Computed values

Task: estimate the CHGNet 0.3.0 (machine-learned potential) result for YTaO4 (P-4m2).
Answer: volume per atom 11.7 Å³/atom
Experimentally, YTaO4 (P2/c) has a volume of 12.22 Å³/atom (diffraction).

Q: What does DFT (PBE) give for the titanium tantalum aluminum carbide TiTaAlC (P-3m1) (P-3m1 ordered phase, 0% dissimilar pairs)?
A: The volume per atom is 14.2 Å³/atom.

Q: What does CHGNet 0.3.0 (machine-learned potential) give for TeMoO₆ (P4/mbm) (at a pressure of 20 GPa)?
A: The volume per atom is 12.0 Å³/atom.

Task: estimate the DFT (r2SCAN) result for CdNiSeTe (Cm).
Answer: volume per atom 25.7 Å³/atom